LDA predicts that CdZn3SeTe3 (P4/mmm) (remark: doubtful: it includes the strain energy of another functional's geometry) has a ΔEf of -0.2 eV per atom.
r2SCAN gives an ultrathin sheet of Bi2Br3I3 (remark: doubtful) an ionization potential (IP) of 7.0 eV.
PBE predicts that tetragonal TiZrMg2O6 (I4/m) has a calculated min. direct gap of 2.562 eV.
PBE gives YAlSe3 (Pm-3m) (at 2.5 GPa) a density of electronic states g(E) within roughly 0.2 eV on either side of the Fermi level of 0.210 states/eV per atom.
PBEsol gives an ultrathin sheet of antimony trisulfide a calculated min. direct gap of 1.426 eV.
PBE gives tetragonal VSc11As4P4 (P4/m) a unit cell dimension a of 10.11 Å and a c of 3.812 Å.
PBE predicts that an ultrathin sheet of molybdenum ditelluride (biaxially strained in plane by +2.4%) has a strain-induced change in total energy of 12.54 meV atom⁻¹ and a mean in-plane stress (σxx + σyy)/2 (negative in compression) of 2.233 N/m.
PBEsol gives cubic perovskite NdAlO3 (Pm-3m) (remark: not the ground state) a density of electronic states g(E) within roughly 0.2 eV on either side of the Fermi level of 1.512 states/eV per atom, a spin polarisation near the Fermi level of 100 % and a maximum spin magnetic moment on a single atom of 2.855 μB.
r2SCAN predicts that hexagonal ReAsBr (P-6m2) (in the RePBr lattice) has a density of electronic states g(E) within roughly 0.2 eV on either side of the Fermi level of 0.773 states/eV per atom, a spin polarisation near the Fermi level of 56.55 % and a maximum spin magnetic moment on a single atom of 2.046 μB.
r2SCAN predicts that L12 AuPd3 (Pm-3m) has a mean atomic volume of 16 Å^3/atom.
LDA predicts that NaCdP (P63mc) has a softest optical mode frequency at q = 0 (negative if unstable) of 31.83 cm⁻¹.
MACE-MPA-0 (machine-learned potential) predicts that triclinic NbTaSc2O8 (P1) has a transverse sound velocity vt of the polycrystalline aggregate of 3.515 km s⁻¹ and a Debye temperature derived from elastic moduli of 509.3 K.
r2SCAN predicts that MoNb5CN5 (P3m1) (at 8 GPa) has a unit cell dimension a of 3.093 Å, a c of 15.18 Å, a ρ_calc of 8.482 g/cm3, an average nearest-neighbor distance ⟨dNN⟩ of 2.174 Å and a ⟨d⟩ from the Mo site to its 6 NNs of 2.176 Å.
PBE+rVV10L predicts that monoclinic Cd3S2Se (P2/m) ((001) biaxial strain, ε∥ = -2.4%, ε⊥ = 0) has a density of electronic states g(E) within roughly 0.4 eV on either side of the Fermi level of 0.092 states/eV per atom.
LDA gives rhombohedral Bi2CoGeO6 (R3) ((0001) biaxial strain, ε = -1.5%) a (0001) out-of-plane strain of 1.749 %.
PBE predicts that cubic cadmium oxide (Fm-3m) (pressure: 12 GPa) (remark: without LO-TO splitting) has a highest optical phonon frequency at Γ of 299 cm⁻¹. Measurements on CdO (rocksalt, Fm-3m) at ambient pressure find a highest zone-centre phonon of 262 cm⁻¹ (infrared measurements).
PBE predicts that rhombohedral CdHgSeTe (R3m) (in the HgZnSeTe lattice) (remark: doubtful) has a second-order elastic constant C44 of 7.52 GPa, a Poisson's ratio from the Hill-averaged bulk and shear moduli of 0.433, a longitudinal sound velocity vl (polycrystalline) of 3.190 km s⁻¹, a transverse sound velocity vt of the polycrystalline aggregate of 1.097 km s⁻¹ and a Debye temperature derived from elastic moduli of 119.5 K.
rev-vdW-DF2 gives tetragonal SnSi2CGe2 (I-4m2) ((001) biaxial strain, ε∥ = +1.6%, ε⊥ = 0) (remark: doubtful) a density of electronic states g(E) within roughly 0.2 eV on either side of the Fermi level of 0.296 states/eV per atom.
r2SCAN+SOC gives Ti4HfCN4 (R3m) a mean atomic volume of 10 Å^3/atom.
GW (G0W0@PBE) gives trigonal AlGa3As4 (P3m1) (+3.6% [0001] uniaxial strain) a calculated E_gap of 1.1 eV. In the lab, Ga0.75Al0.25As (alloy, F-43m) shows a band gap of 1.81 eV (film, 300 K, direct, reflectivity).
PBE+D3(BJ) gives rhombohedral InAuSTe (R3m) a ρ_calc of 7.004 g/cm3, an average nearest-neighbor distance ⟨dNN⟩ of 2.550 Å, a unit cell dimension a of 4.295 Å, a c of 20.98 Å and an average distance from the In site to its first coordination shell of 2.440 Å.
PBE+D3(BJ) predicts that VReSe4 (P-6m2) (on the lattice of MoReSe4) has a density of electronic states g(E) within roughly 0.2 eV on either side of the Fermi level of 0.804 states/eV per atom, a spin polarisation near the Fermi level of -6.82 % and a maximum spin magnetic moment on a single atom of 0.631 μB.
PBEsol predicts that orthorhombic VOS (Cmmm) has a mean atomic volume of 13 Å^3/atom.
LDA gives Ge2BiScO5 (P3m1) a density of electronic states g(E) within roughly 0.2 eV on either side of the Fermi level of 0.249 states/eV per atom.